Crystal & Space group & Case & Method & Total magnetic moment per atom [μ_B/atom] & measured \\
\hline
GdAgIn intermetallic & P-62m & - & MGGAC & 2.48 & - \\
SmN (samarium nitride) & Fm-3m & - & DFT-r2SCAN & 2.50 & net moment 0.0175 μB/atom (roughly, with spin and orbital parts nearly cancelling) \\
CeCuOTe & P4/nmm & (100) face, film 12.1 angstroms in thickness & optPBE-vdW & 0.25 & - \\
NiBiO4 (nickel bismuth oxide) & I4_1md & (100) face, film 10.0 angstroms in thickness & DFT-r2SCAN & 0.17 & - \\
Rb2P2MnS6 & P2_1/c & (010) face, film 12.2 angstroms in thickness & GAM & 0.45 & - \\
Mn2Ge (manganese germanide) & P6_3/mmc & (10-10) face, film 10.7 angstroms in thickness & DFT-HSE06 & 2.42 & - \\
Fe4Pt2Pd2Ni intermetallic & C2/m & (100) face, film 21.5 angstroms in thickness & DFT-PBEsol & 1.52 & - \\
Pt2Ni intermetallic & I4/mmm & (001) face, film 11.0 angstroms in thickness & HSEsol & 0.58 & - \\
tetragonal rutile VO2 & - & - & DFT-HSE06 & 0.33 & - \\
Cs2MnBr6 & - & (111) film, about 12 Å thick (on the ordered crystal's own axes), with Rb for the outermost Cs & DFT (LDA) & 0.33 & - \\
Y2MnGa3 & P63/mmc & (10-10) surface, 4.8 Å film & DFT-PBEsol & 0.55 & - \\
Fe5Pt5Pd2 intermetallic & C2/m & - & DFT-PBEsol & 1.40 & - \\
Co6BSiGe & P-6 & - & DFT-PBEsol & 0.52 & - \\
Ni5Ge (nickel germanide) & Cmmm & (010) face, film 10.4 angstroms in thickness & DFT-r2SCAN & 0.29 & - \\
ZnMoF6 (zinc molybdenum fluoride) & C2/m & two-dimensional structure, 1 layer thick & DFT-r2SCAN & 0.25 & - \\
CaFe2Si2 (calcium iron silicide) & Fmmm & - & AM05+U & 0.25 & - \\
CoNi3 intermetallic & R-3m & - & DFT-PBEsol & 0.89 & Co0.25Ni0.75 (alloy, Fm-3m): saturation moment per atom 0.89 μB \\
Ni2PtF8 (nickel platinum fluoride) & - & slab cut parallel to the (001) plane, ≈8-Å-thick layer with the outermost F substituted by H, indices in the ordered crystal's lattice basis & EV93 & 0.36 & - \\
LaFeAl4 & Pmma & (001) surface, 6.9 Å film & optPBE-vdW & 0.28 & - \\
CaCu3Si4O12 & Im-3 & - & DFT-PBEsol & 0.15 & - \\
Fe5Co6Ga & Immm & (001) surface, 17.9 Å film & optB86b-vdW & 1.88 & - \\
HoH2O2Cl & P21/m & - & PBEsol+SOC & 0.65 & - \\
Ta5Co intermetallic & C2/m & (100) face, film 9.6 angstroms in thickness & DFT-PBEsol & 0.14 & - \\
Rb2RhCo2S4 (rubidium rhodium cobalt sulfide) & Fmmm & (110) face, film 4.9 angstroms in thickness & HISS & 0.56 & - \\